Computed values

According to GGA-PBEsol, PbS2 in Pnnm, no. 58 has a volume per atom of 27.3 Å^3/atom. According to AM05, BaAlGaO4 in Cc, no. 9 has a volume per atom of 15.3 Å^3/atom. At the HSE level, BaSrCaFeS6 in F-43m, no. 216 shows a volume per atom of 23.7 Å^3/atom. At the r²SCAN+rVV10 level, TiHfSSe3 in P3m1, no. 156 shows a volume per atom of 23.0 Å^3/atom. At the PET-OMAD-S (machine-learned potential) level, Ti6In2N in Fm-3m, no. 225 shows a volume per atom of 15.7 Å^3/atom. At the HSE level, Ta3NbAs4P4 in P1 shows a volume per atom of 16.8 Å^3/atom. According to HSE06+D3, SiSe2 in P21/c has a volume per atom of 27.7 Å^3/atom. In the lab, SiSe2 (Ibam) shows a volume of 28.28 Å³/atom (diffraction). According to GGA-PBEsol, In4PN2Sb in Pm, no. 6 has a volume per atom of 21.3 Å^3/atom.